BScN2 [P-3m1]
functional: r2SCAN+rVV10
hole mass (harmonic mean over directions): 0.601 m_e

GeH2ClI [Pna21]
functional: r2SCAN+D3(BJ)
volume: 23.9 Å³ per atom

Li2CrCl4 [C2/m]
functional: HSE06 hybrid DFT
volume: 20.1 Å³ per atom
measured: Li2CrCl4 (C2/c): volume 20.39 Å³/atom (diffraction)

γ-germanium nitride
functional: HSE06 hybrid DFT
lattice constant a: 8.186 Å
density: 6.633 g/cm³
mean distance to the nearest neighbour: 1.914 Å
shortest distance from N to its first shell of neighbours: 1.886 Å
longest distance from N to its first shell of neighbours: 1.983 Å
measured: a = 8.213 Å (γ, spinel), density 6.57 g/cm³ (γ, spinel)

Al5N3As2 [Cm]
functional: DFT (PBEsol)
density of states within about 0.2 eV of the Fermi level: 0.096 states/eV per atom

NbWMoSe6 [P3m1]
functional: r2SCAN+rVV10
energy of formation: -0.77 eV per atom

FeVSb2O8F2 [P-1]
functional: DFT (PBEsol)
largest spin moment on one atom: 2.518 μB

Cu3SbTe4 [I-42m], +3% biaxial strain in the (001) plane, other dimensions held
functional: r2SCAN meta-GGA
density of states within about 0.2 eV of the Fermi level: 0.348 states/eV per atom
energy relative to the unstrained cell: 16.64 meV/atom
mean in-plane stress, positive in tension: 3.050 GPa

Nb2Ga3 [Cmcm]
functional: OFR2
density of states within about 0.2 eV of the Fermi level: 0.471 states/eV per atom

Li2Al2SeS3 [P1]
functional: DFT (PBEsol)
remark: doubtful: it relaxed to a cell whose proportions differ from the given one's by over 8%
volume: 20.5 Å³ per atom

CuAl2PSe2 [I-4m2]
functional: DFT (PBEsol)
volume: 21.0 Å³ per atom

Mn6S4SeTe [Cm], +1.5% uniaxial strain along [001]
functional: HSE06 hybrid DFT
remark: not the ground state
largest spin moment on one atom: 4.604 μB
energy relative to the unstrained cell: 0.818 meV/atom
uniaxial stress, positive in tension: 0.714 GPa

V2CrMn3 [R-3m]
functional: DFT (PBEsol)
density of states within about 0.2 eV of the Fermi level: 1.787 states/eV per atom

Pd2AgSn [P4/mmm]
functional: r2SCAN meta-GGA
remark: doubtful: it relaxed to a cell whose proportions differ from the given one's by over 8%
volume: 16.9 Å³ per atom

TaPdTe4 [Cm], -0.5% biaxial strain in the (100) plane
functional: rev-vdW-DF2
volume: 26.0 Å³ per atom

Cu4Hg2SiGeS4Se4 [P1], -1.6% biaxial strain in the (010) plane
functional: HSE06 hybrid DFT
calculated smallest direct gap: 1.133 eV
energy relative to the unstrained cell: 4.792 meV/atom
mean in-plane stress, positive in tension: -2.142 GPa

LaNi4Sb2 [R-3m]
functional: DFT (PBEsol)
density of states within about 0.2 eV of the Fermi level: 0.728 states/eV per atom

SnPbSSe [Pmmn]
functional: AM05+SOC
volume: 26.0 Å³ per atom

CdZrSi2O7 [C2]
functional: evGW@r2SCAN
calculated band gap: 6.74 eV

cadmium selenide [Fm-3m], +1.5% uniaxial strain along [001]
functional: MACE-MPA-0 (machine-learned potential)
volume: 23.8 Å³ per atom
measured: unstrained CdSe (P63mc): volume 28.05 Å³/atom (diffraction)

KTl3I4 [Cmmm]
functional: DFT-LDA
remark: without LO-TO splitting
top optical phonon: 125 cm⁻¹

Sr3Ca5Ni2S12 [R32], -1.6% biaxial strain in the (11-20) plane
functional: TPSS
calculated band gap: 0.38 eV

carbon ditelluride [Pbcn], +1.6% biaxial strain in the (001) plane, other dimensions held
functional: HSEsol
remark: doubtful
mean electron mass: 0.77 electron masses

WNi4Ag3 [I4/mmm]
functional: r2SCAN+rVV10
density of states within about 0.2 eV of the Fermi level: 0.567 states/eV per atom

laitakarite (Bi4Se3), -1.2% uniaxial strain along [11-20]
functional: r2SCAN+D3(BJ)
lattice constant a: 4.266 Å
lattice constant c: 41.04 Å
density: 8.328 g/cm³
mean distance to the nearest neighbour: 2.939 Å
shortest distance from Bi to its first shell of neighbours: 2.876 Å
longest distance from Bi to its first shell of neighbours: 3.084 Å
measured: unstrained Bi4Se3 (hexagonal axes, R-3m): a = 4.27, c = 40 Å (single crystal, X-ray diffraction)

Cu5Si [C2/m], on the lattice of Cu5Ge
functional: r2SCAN meta-GGA
density of states within about 0.2 eV of the Fermi level: 0.281 states/eV per atom

Hf4TaSe8Te2 [P3m1]
functional: HSE06 hybrid DFT
density of states within about 0.4 eV of the Fermi level: 0.214 states/eV per atom

Ag2SnSbTe4 [P2/m]
functional: DFT (PBEsol)
energy of formation: -0.13 eV per atom

CaMnAs [P4/nmm], at 4.5 GPa
functional: DFT (PBEsol)
volume: 17.4 Å³ per atom

C2H4N2Te2 [P21/c]
functional: HSE06+D3
density: 3.130 g/cm³
mean distance to the nearest neighbour: 1.248 Å
lattice constant a: 4.449 Å
lattice constant b: 8.988 Å
lattice constant c: 8.733 Å
β of the conventional cell: 108.9 °

InAl2P2Sb [Imm2]
functional: r2SCAN meta-GGA
mean electron mass: 0.18 electron masses

C52H46O4 [P-1], at 1 GPa
functional: PET-MAD-S 1.6+D3(BJ) (machine-learned potential)
remark: without LO-TO splitting
top optical phonon: 3344 cm⁻¹